1. Li2CaAg2P2 (No. 166), under biaxial strain of -0.8% in the (10-10) plane: DFT (PBEsol) cell volume per atom 17 Å³/atom
2. Hf4Fe3Pt (P4/mmm): r2SCAN meta-GGA cell volume per atom 16 Å³/atom
3. BaBF5 (No. 31): HSE06 hybrid DFT cell volume per atom 14 Å³/atom
4. Sn2Pb2SeTe3 (Cmmm), at 3 GPa: r2SCAN meta-GGA cell volume per atom 31 Å³/atom
5. RuPt2CoGe2 (No. 187): r2SCAN meta-GGA cell volume per atom 14 Å³/atom
6. Au2InSn (No. 59), P21/m before relaxation: MACE-MPA-0 (machine-learned potential) cell volume per atom 24 Å³/atom
7. MnPdSeS3 (No. 8), -0.8% [010] uniaxial strain: rev-vdW-DF2 cell volume per atom 18 Å³/atom
8. AuNi2InSb (No. 156): PET-OMat-S (machine-learned potential) cell volume per atom 17 Å³/atom
9. Mg3Y3RhCuZn (No. 189): PET-OMat-S (machine-learned potential) cell volume per atom 22 Å³/atom
10. Pd4InGa5 (No. 8): DFT (PBEsol) cell volume per atom 17 Å³/atom
11. TaNbCN (C2): r2SCAN meta-GGA cell volume per atom 11 Å³/atom
12. Mg6Rh2Pt (No. 164), under biaxial strain of -2% in the (0001) plane: DFT (PBEsol) cell volume per atom 16 Å³/atom
13. Zr4In2AlGa (No. 65), under biaxial strain of +2% in the (001) plane: PET-OMat-S (machine-learned potential) cell volume per atom 21 Å³/atom
14. chalcopyrite magnesium germanium diarsenide, 2 GPa: HSE06 hybrid DFT cell volume per atom 24 Å³/atom
15. GaS (gallium monosulfide) (No. 166), +2.4% [11-20] uniaxial strain: HSE06+D3 cell volume per atom 22 Å³/atom; vs measured: unstrained GaS (P63/mmc): volume = 21.57 Å³/atom (diffraction)
16. Mg2HgCdTe4 (No. 156): WC cell volume per atom 34 Å³/atom